Relaxed structures from a DFT study of K on Sc's site in Sc2O3 (Ia-3)

They can include metastable forms and reference structures, such as a clean host or a free molecule. Learned potentials proposed many of the starting structures, and made any amorphous part.

A periodic cell (KO48Sc31), relaxed in HSE06 with forces of up to 0.10 eV/Å left:
80
Lattice="0 0 -9.8336 0 9.8336 0 9.8336 0 0" pbc="T T T"
K 0.019 0.061 -9.811
Sc 9.818 4.918 -9.824
Sc 4.916 4.954 -9.83
Sc 7.382 7.035 -9.783
Sc 2.475 7.673 -9.786
Sc 4.93 9.808 -9.832
O 3.481 1.278 -8.911
O 6.25 3.649 -8.907
O 1.396 6.11 -8.892
O 8.27 8.427 -8.642
O 0.917 3.415 -8.546
O 5.856 6.289 -8.521
O 4.06 8.457 -8.525
O 6.247 0.986 -8.435
O 8.585 1.739 -8.445
O 3.615 3.976 -8.44
O 8.543 5.779 -8.441
O 1.421 8.647 -8.226
Sc 4.904 2.464 -7.721
Sc 9.816 7.351 -7.679
Sc 2.096 4.897 -7.367
Sc 7.016 4.903 -7.377
Sc 2.813 9.777 -7.353
Sc 7.669 9.756 -7.297
Sc 4.932 7.359 -7.011
Sc -0.001 2.506 -6.918
O 1.28 0.949 -6.285
O 8.527 3.998 -6.257
O 3.621 5.836 -6.315
O 6.208 8.876 -6.276
O 3.985 1.383 -6.217
O 5.848 3.519 -6.21
O 0.936 6.263 -6.2
O 8.903 8.431 -6.113
O 8.443 1.291 -5.841
O 1.381 3.624 -5.831
O 6.311 6.199 -5.838
O 3.563 8.516 -5.834
Sc 2.477 2.093 -4.92
Sc 7.35 2.82 -4.906
Sc 4.918 4.919 -4.911
Sc 9.825 4.943 -4.903
Sc 2.461 6.996 -4.943
Sc 7.385 7.714 -4.868
Sc 4.926 9.83 -4.92
Sc 9.823 9.817 -4.891
O 1.388 8.523 -4.063
O 6.285 1.303 -3.994
O 3.519 3.623 -3.977
O 8.448 6.213 -3.958
O 3.642 0.915 -3.578
O 0.981 1.386 -3.573
O 8.877 3.558 -3.64
O 3.981 6.307 -3.625
O 5.864 8.444 -3.623
O 6.199 3.983 -3.521
O 1.299 5.84 -3.536
O 8.561 8.893 -3.47
Sc 4.886 2.458 -2.831
Sc 0.04 7.365 -2.781
Sc 7.023 0.03 -2.468
Sc 2.816 4.939 -2.451
Sc 7.707 4.973 -2.45
Sc 2.215 9.668 -2.544
Sc 9.758 2.539 -2.184
Sc 4.949 7.38 -2.099
O 8.399 1.209 -1.587
O 1.292 3.958 -1.385
O 6.209 5.873 -1.377
O 1.194 8.256 -1.404
O 3.715 8.884 -1.379
O 5.753 1.386 -1.304
O 4.003 3.575 -1.302
O 8.897 6.345 -1.265
O 1.728 1.374 -1.235
O 8.414 3.72 -0.958
O 3.55 6.208 -0.934
O 6.358 8.563 -0.939
Sc 7.254 2.217 -0.151
Sc 2.522 2.879 0

A periodic cell (KO48Sc31, net moment 2 μB), relaxed in DD-RSH-CAM with forces of up to 0.14 eV/Å left:
80
Lattice="0 0 -9.8336 0 9.8336 0 9.8336 0 0" pbc="T T T"
Sc 7.359 7.019 -9.801
K 0 9.83 -9.795
O 3.549 1.282 -8.87
O 6.252 3.639 -8.913
O 1.381 6.238 -8.841
O 8.245 8.387 -8.617
O 6.251 0.976 -8.453
O 8.633 1.72 -8.467
O 0.93 3.487 -8.541
O 3.616 3.982 -8.451
O 5.834 6.279 -8.523
O 3.964 8.445 -8.527
O 8.519 5.755 -8.446
O 1.371 8.62 -8.095
Sc 4.92 2.471 -7.737
Sc 9.676 7.24 -7.616
Sc 2.114 4.912 -7.373
Sc 7 4.888 -7.37
Sc 2.919 0.019 -7.307
Sc 7.636 9.75 -7.297
Sc 4.92 7.351 -7.011
Sc 0.023 2.533 -6.936
O 1.3 0.934 -6.394
O 8.534 3.998 -6.252
O 3.617 5.855 -6.301
O 6.189 8.873 -6.265
O 4.004 1.379 -6.199
O 5.861 3.525 -6.212
O 0.924 6.25 -6.182
O 8.866 8.414 -6.116
O 8.454 1.296 -5.888
O 1.392 3.62 -5.845
O 6.301 6.202 -5.848
O 3.574 8.53 -5.832
Sc 2.467 2.1 -4.919
Sc 7.382 2.811 -4.893
Sc 0.001 4.922 -4.875
Sc 4.919 4.914 -4.912
Sc 2.453 7.019 -4.921
Sc 7.381 7.706 -4.858
Sc 0.006 9.819 -4.919
Sc 4.929 9.823 -4.88
O 6.291 1.298 -3.987
O 3.526 3.617 -3.985
O 8.457 6.21 -3.953
O 1.381 8.539 -4.046
O 0.939 1.389 -3.713
O 3.631 0.937 -3.564
O 8.898 3.555 -3.621
O 3.99 6.303 -3.626
O 5.876 8.45 -3.612
O 6.212 3.975 -3.53
O 1.312 5.856 -3.545
O 8.561 8.893 -3.491
Sc 4.891 2.46 -2.831
Sc 0.046 7.379 -2.794
Sc 7.048 0.036 -2.464
Sc 2.817 4.928 -2.467
Sc 2.153 9.812 -2.476
Sc 7.733 4.945 -2.448
Sc 0.039 2.472 -2.156
Sc 4.961 7.382 -2.115
O 8.414 1.196 -1.571
O 1.307 4.052 -1.365
O 6.209 5.864 -1.38
O 1.192 8.263 -1.409
O 3.711 8.89 -1.389
O 5.766 1.379 -1.308
O 3.995 3.563 -1.314
O 8.889 6.347 -1.267
O 1.596 1.42 -1.181
O 3.56 6.204 -0.956
O 8.449 3.706 -0.946
O 6.351 8.555 -0.937
Sc 7.274 2.208 -0.161
Sc 2.525 7.651 -0.078
Sc 2.479 2.811 -0.047
Sc 4.911 4.922 0
Sc 9.832 4.921 -0.014
Sc 4.93 9.817 -0.004
